First-principles data

formula  space group  system  functional  result  lab value
Nb2AsP  Imm2  (100) surface, 10.2 Å film  PBE  density of states within about 0.2 eV of the Fermi energy 0.608 states/eV per atom  -
cubic SrTiO3  Pm-3m  -  LDA  average volume per atom 11.5 Å^3/atom  volume = 11.85 Å³/atom (diffraction)